[PET-MAD-S 1.6 (machine-learned potential)] ZrTa₂Nb₃N₆ (space group Cm), neutral vacancy on the nitrogen sublattice (next to 3 Nb and 3 Ta), vs. pure elements, 36 atoms/cell: E_form = 1.82 eV
[GGA-PBE] alpha-NaS (space group P-62m): cell parameter a = 7.672 Å, lattice parameter c = 5.383 Å; vs experimental value: a = 7.629, c = 5.394 Å (X-ray rotation and powder photographs)
[HSE06@PBE] SbI₃Cl₈ (space group P1̄): calculated widest DOS gap near the Fermi level E_F = 2.066 eV, calculated energy of the lowest unoccupied state relative to the highest occupied state = 2.066 eV
[BLYP] RhF₃(112̄0) (space group R3̄c), thickness t = 12.2 Å (remark: doubtful: the gap is so narrow that the bands may be crossed or inverted): calculated lowest direct bandgap = 0.160 eV
[r²SCAN] Al₃As₂Sb(112̄0) (space group P3m1), thickness t = 8.3 Å: IP = 5.36 eV
[GGA-PBE] CdFeO₂ (space group R3̄m), neutral cadmium on the iron site, cell size N_atoms = 28: mean radial shift ⟨Δr⟩ of the defect's first neighbours (negative if inward) = 0.179 Å, maximum host-atom displacement Δr_max = 0.338 Å
[r2SCAN+rVV10] Al₄P₂AsSb(112̄0) (space group R3m), thickness t = 4.0 Å: electron affinity = 3.65 eV
[LDA] Sc2S2Se (space group I-4m2): heat of formation = -1.71 eV per atom
[PBE+D3(BJ)] 2H-NbSe₂ (remark: doubtful): density of states within about 0.4 eV of the Fermi energy = 0.699 states/eV per atom
[GGA-PBEsol] P, atomically thin sheet: electron affinity = 4.31 eV
[GGA-PBE] Ga₅P₂As₂Sb(100) (space group Imm2), thickness t = 4.0 Å: calculated bandgap energy = 0.85 eV
[SevenNet-l3i5 (machine-learned potential)] SiGe (space group Pmm2): heat of formation = 0.00 eV per atom
[rVV10] Ti₂SeS(100) (space group Imm2), thickness t = 8.2 Å: density of states within about 0.2 eV of the Fermi energy = 0.845 states/eV per atom
[PW91] WMo₂Si₆(001) (space group C222), thickness t = 13.2 Å: work function = 4.23 eV
[r²SCAN] W₂MoGeSi₅ (space group Cm): shortest nearest-neighbor distance = 2.575 Å
[MACE-MPA-0 (machine-learned potential)] LiCl (space group P63mc), (10-10) surface, 10.2 Å film: specific surface energy = 0.20 J/m²
[r²SCAN] Mn₃Fe₃Si₂ (space group R3m), substitutional antimony on the silicon site (next to 6 Fe and 2 Mn), 1 out of 8: density of states within about 0.4 eV of the Fermi energy = 0.862 states/eV per atom, DOS spin polarization near E_F = -16.03 %, total spin magnetic moment of the cell = 54.4 μB, largest atomic spin magnetic moment = 2.733 μB
[GGA-PBEsol] Al4HfZrC5 (space group R3m): density of states within about 0.4 eV of the Fermi energy = 0.165 states/eV per atom
[LDA] SbP₂ (space group P2₁/m), atomically thin sheet, 1-layer: work function = 4.26 eV
[GGA-PBEsol] CdO (space group Fm-3m): volume per atom = 13.0 Å³/atom; vs experimental value: volume = 12.95 Å³/atom (diffraction)
[HSE] In₅AlAs₂Sb₄ (space group Pm): calculated bandgap energy = 0.36 eV
[GGA-PBE] TlI(110) (space group Fm3̄m), thickness t = 15.1 Å: electron affinity = 2.95 eV; vs experimental value: TlI (Cmcm): electron affinity = 3 eV
[GGA-PBEsol] CsKMg2F6 (space group Fm-3m): volume per atom = 13.7 Å³/atom
[WC] MgCd₂S₃(100) (space group Pmn2₁), thickness t = 4.1 Å (remark: doubtful: it includes the strain energy of another functional's geometry): specific surface energy = 0.46 J/m²
[vdW-DF-cx] LiAlS₂(112̄0) (space group R3m), thickness t = 7.5 Å: electron affinity = 3.54 eV
[MACE-MPA-0 (machine-learned potential)] Si7C (space group P3m1): volume per atom = 18.0 Å³/atom
[GGA-PBE] Si₂GeSn(112̄0) (space group R3m), H-capped slab of thickness 4.1 Å: surface energy referenced to the bulk and molecular H₂ = 0.154 J/m²
[r2SCAN+rVV10] HfSSe (space group C2/m), atomically thin sheet, 1-layer: calculated lowest direct bandgap = 1.247 eV
[GGA-PBEsol] Sn₂GeSeTe₂ (space group P3m1): elastic constant C33 = 56.93 GPa, elastic constant C44 = 38.78 GPa, Hill-averaged Poisson ratio = 0.236, polycrystalline longitudinal elastic wave velocity v_l = 3.571 km s⁻¹, transverse sound velocity v_t of the polycrystalline aggregate = 2.098 km s⁻¹, Debye temperature Θ_D from the average sound velocity = 228.8 K
[r²SCAN] MoSeTe (space group P63mc), sheet, 3 layers (remark: doubtful): electron affinity = 5.49 eV
[r2SCAN+D3(BJ)] AlGa₃Sb₄ (space group P3m1) (remark: doubtful: it includes the strain energy of another functional's geometry): enthalpy of mixing ΔH_mix from the P63mc end members AlSb and GaSb = 1.808 meV per atom
[EAM (force field)] Ag₃Al(100) (space group I4/mmm), thickness t = 6.0 Å: specific surface energy = 0.99 J/m²